At the DD-PBE0 level, Au_Al in magnesium aluminate (MgAl2O4) in I41/amd (1 in every 8 substituted) shows a calculated width of the largest electronic gap close to E_F of 4.037 eV and a calculated E_gap (HOMO-LUMO) of 4.037 eV. In the lab, undoped ScN (Fm-3m) shows a band gap of 0.9 eV. At the r2SCAN+D3(BJ)-ATM level, Lu_Sc in rock salt scandium nitride (1 in every 16 substituted) shows a calculated width of the largest electronic gap close to E_F of 0.286 eV and a calculated E_gap (HOMO-LUMO) of 0.286 eV. According to CAM-B3LYP, Ga8Te3Se3S2 in Cm has a calculated width of the largest electronic gap close to E_F of 3.564 eV and a calculated E_gap (HOMO-LUMO) of 3.564 eV. According to r2SCAN, Sb_Ca (site 2 of 2) in two-layer pseudowollastonite (calcium metasilicate) (1 in every 6 substituted) has a calculated width of the largest electronic gap close to E_F of 2.398 eV and a calculated E_gap (HOMO-LUMO) of 1.249 eV. At the SCAN+rVV10 level, Ge substituting for As (site 6 of 8) in In3GaAl4As8 in Pm (1 in 16) shows a calculated width of the largest electronic gap close to E_F of 0.955 eV and a calculated E_gap (HOMO-LUMO) of 0.000 eV. Experimentally, undoped LaNbO4 (monoclinic fergusonite, C2/c) has a band gap of 4.35 eV (powder, UV-vis diffuse reflectance). At the DD-r2SCANH level, As substituting for Nb in LaNbO4 in I41/a (25% As) shows a calculated width of the largest electronic gap close to E_F of 6.877 eV and a calculated E_gap (HOMO-LUMO) of 6.877 eV. At the HSE06 level, Si_Al (site 1 of 2) in InYAl2N4 in P3m1 (biaxially strained by +3% in the ordered crystal's own (0001) plane, 1 out of 8) shows a calculated width of the largest electronic gap close to E_F of 2.008 eV and a calculated E_gap (HOMO-LUMO) of 0.000 eV. At the B3LYP level, Ga10Al6PSe13S2 in P3m1 (middle pair) shows a calculated width of the largest electronic gap close to E_F of 1.161 eV and a calculated E_gap (HOMO-LUMO) of 1.161 eV. Experiment gives undoped InSe (P-6m2) a band gap of 1.31 eV (4 K, near-band-edge photoluminescence peak). At the rVV10 level, Au_Se (site 1 of 2) in epsilon-indium monoselenide in P-6m2 (1 in every 16 substituted) (remark: doubtful: the moment doesn't fit the electron count, so bands are partly filled on this k-mesh) shows a calculated width of the largest electronic gap close to E_F of 0.493 eV and a calculated E_gap (HOMO-LUMO) of 0.000 eV. At the LC-ωPBE level, Pb_Sr in Sr2AuBiO6 in C2/m (1 in every 10 substituted) shows a calculated width of the largest electronic gap close to E_F of 7.769 eV and a calculated E_gap (HOMO-LUMO) of 7.769 eV. According to HSE06, Pb4Sn2Se3Te3 in P1 has a calculated width of the largest electronic gap close to E_F of 0.646 eV and a calculated E_gap (HOMO-LUMO) of 0.646 eV. According to HSE06, In_Zn (site 2 of 2) in BeZn4S5 in I-4m2 (1 in every 20 substituted) has a calculated width of the largest electronic gap close to E_F of 2.544 eV, a calculated E_gap (HOMO-LUMO) of 0.572 eV, a cell spin magnetic moment of 1 μ_B and a maximum local spin moment of 0.253 μ_B. According to RS-DDH, Br_I (site 1 of 2) in CsRb2YI6 in R3 (1 in every 18 substituted) has a calculated width of the largest electronic gap close to E_F of 6.100 eV and a calculated E_gap (HOMO-LUMO) of 6.100 eV. In the lab, SiO2 (phase not stated) shows a band gap of 9.0 eV (indirect). At the PBE0 level, SiO2 in R-3 shows a calculated width of the largest electronic gap close to E_F of 8.128 eV and a calculated E_gap (HOMO-LUMO) of 8.128 eV. At the B1WC level, Sr4N2BrI in R-3m shows a calculated width of the largest electronic gap close to E_F of 2.805 eV and a calculated E_gap (HOMO-LUMO) of 2.805 eV. Experimentally, SrTiO3 (perovskite, I4/mcm) has a band gap of 3.25 eV (single crystal, 8 K, time-gated photoluminescence). At the PBEsol level, Bi substituting for Sr in tetragonal SrTiO3 in I4/mcm (12.5% Bi) shows a calculated width of the largest electronic gap close to E_F of 2.166 eV and a calculated E_gap (HOMO-LUMO) of 0.000 eV.